compound	space group	case	theory	remark	result	observed
half-Heusler titanium cobalt antimonide	-	external pressure of 4 GPa	PET-OMAD-S (machine-learned potential)	without LO-TO splitting	highest zone-center phonon 262 cm-1	TiCoSb (half-Heusler, F-43m) at ambient pressure: highest zone-centre phonon 264 cm⁻¹ (300 K, Raman spectroscopy)
AlB2-type niobium diboride	-	uniaxial strain ε = +1% along [11-20]	r2SCAN	-	volume 9.3 Å³/atom	-
face-centered cubic palladium	-	(001) in-plane biaxial strain of +1.5%	r2SCAN	-	resistivity from phonons at 300 K (in the basal plane) 9.738 μΩ cm; resistivity from phonons at 300 K (along c) 10.20 μΩ cm; electron-phonon coupling constant λ 0.414; electrons' mean free path at 300 K 7.421 nm	unstrained Pd (Fm-3m): resistivity 10.8 μΩ cm (bulk value); unstrained Pd (fcc, Fm-3m): resistivity 10.8 μΩ cm (273 K)
rock-salt CsBr	Fm-3m	-	PET-OMAD-S (machine-learned potential)	-	shear modulus (Hill average) 5.51 GPa; Young's modulus (Hill average) 14.36 GPa; elastic constant C11 28.61 GPa; elastic constant C12 3.80 GPa; elastic constant C44 2.98 GPa; highest zone-centre vibration of the computed cell 73.07 cm⁻¹	CsBr (Pm-3m): Young's modulus 23.4 GPa (polycrystal, 220 K, Hill average computed from single-crystal elastic constants); CsBr (cubic, Pm-3m): shear modulus 8.8 GPa (polycrystal, 293 K)
sudburyite (palladium antimonide)	-	(0001) in-plane biaxial strain of +1%	PBEsol	-	resistivity from phonons at 300 K (in the basal plane) 14.66 μΩ cm; resistivity from phonons at 300 K (along c) 17.26 μΩ cm; electron-phonon coupling constant λ 0.560; electrons' mean free path at 300 K 7.223 nm	-
InAl₂P₂As	P3m1	-	PBEsol	-	transverse speed of sound in a polycrystal 3.224 km/s; elastic Debye temperature 376.9 K	-
antifluorite sodium selenide	-	external pressure of 1 GPa	PBEsol	-	lowest optical phonon at the zone centre (negative if imaginary) 171.7 cm⁻¹; mean lattice thermal conductivity at 300 K 5.553 W/(m K); mean lattice thermal conductivity at 300 K with a single isotope of each element 5.625 W/(m K)	-
B2 YRh	-	-	PBEsol	-	density of states within about 0.2 eV of the Fermi level 0.525 states/eV per atom; mean Fermi velocity 4.880 10⁵ m/s; shear modulus (Hill average) 37.92 GPa; Young's modulus (Hill average) 103.0 GPa; elastic constant C11 166.6 GPa; elastic constant C12 98.53 GPa	-
C	Fd-3m	-	PBEsol	-	mean lattice thermal conductivity at 300 K 2359 W/(m K); mean lattice thermal conductivity at 300 K with a single isotope of each element 3265 W/(m K)	thermal conductivity 2000 W/(m K) (diamond, type I)
Ti₂NbCN₂	I4mm	-	PBEsol	-	formation energy -1.43 eV/atom	-
Pt	Fm-3m	-	PBEsol	-	bulk modulus 289 GPa	bulk modulus 275.3 GPa
CrB-type nickel monoboride	-	(100) in-plane biaxial strain of -1.2%	revPBE	-	calculated band gap 0.00 eV	unstrained NiB (Cmcm): band gap 0 eV (metallic, no gap)
strontium nitride chloride (Sr₂NCl)	R-3m	-	LAK	-	volume 23.4 Å³/atom	volume 22.81 Å³/atom (diffraction)
rocksalt scandium arsenide	-	-	PBEsol	-	density of states within about 0.2 eV of the Fermi level 0.138 states/eV per atom; shear modulus (Hill average) 57.75 GPa; Young's modulus (Hill average) 143.6 GPa; elastic constant C11 214.7 GPa; elastic constant C12 32.25 GPa; elastic constant C44 42.17 GPa	-
Ta₂MoN₃	P-6m2	constrained to the W₂MoN₃ lattice	PBEsol	-	mean distance to the nearest neighbour 2.175 Å; mean distance from the Ta site to its 6 nearest neighbours 2.184 Å	-
ordered YSc₀.₅In₀.₅N₂	R-3m	-	PET-MAD-S 1.6 (machine-learned potential)	-	lowest optical phonon at the zone centre (negative if imaginary) 97.11 cm⁻¹; mean lattice thermal conductivity at 300 K 8.338 W/(m K); lattice thermal conductivity across the c axis at 300 K 9.398 W/(m K); lattice thermal conductivity along the c axis at 300 K 6.219 W/(m K); mean lattice thermal conductivity at 300 K with a single isotope of each element 8.342 W/(m K)	-
Ca3NSb	Pm-3m	+1.6% uniaxial strain along [001]	LDA	-	volume 21.7 Å³/atom	unstrained Ca3NSb (Pm-3m): volume 22.87 Å³/atom (diffraction)
MgO	Fm-3m	-	PET-OMAD-S (machine-learned potential)	-	bulk modulus 163 GPa	bulk modulus 167 GPa (rock-salt, extrapolated to the athermal limit)
Zr₂CP	P-3m1	-	r2SCAN	-	resistivity times mean free path, ρλ (mean over directions) 14.40 10⁻¹⁶ Ω m²; resistivity times mean free path, ρλ (in the basal plane) 13.13 10⁻¹⁶ Ω m²; resistivity times mean free path, ρλ (along c) 17.83 10⁻¹⁶ Ω m²; Poisson's ratio (Hill average) 0.310; longitudinal speed of sound in a polycrystal 6.739 km/s; transverse speed of sound in a polycrystal 3.533 km/s	-
hexagonal magnesium diboride	-	-	PBEsol	doubtful	resistivity at 300 K 5.9 μΩ cm	resistivity 16 μΩ cm (single crystal, 270 K, approximate)
WMoC	I4₁md	-	PBEsol	-	resistivity times mean free path, ρλ (in the basal plane) 11.21 10⁻¹⁶ Ω m²; resistivity times mean free path, ρλ (along c) 11.73 10⁻¹⁶ Ω m²; Poisson's ratio (Hill average) 0.249; longitudinal speed of sound in a polycrystal 6.550 km/s; transverse speed of sound in a polycrystal 3.785 km/s; elastic Debye temperature 544.5 K	-
purple plague (AuAl2)	Fm-3m	-	PBE+D3	-	density of states within about 0.2 eV of the Fermi level 0.301 states/eV per atom; mean Fermi velocity 10.91 10⁵ m/s	-
WC-type TaC	P-6m2	-	PBEsol	-	formation energy -0.24 eV/atom	TaC (Fm-3m): formation enthalpy -144.1 kJ/mol (compiled thermochemical value)
Ni₂Ga₃	P-3m1	(0001) in-plane biaxial strain of -1%	PET-OMAD-S (machine-learned potential)	-	volume 13.3 Å³/atom	unstrained Ni2Ga3 (P-3m1): volume 13.89 Å³/atom (diffraction)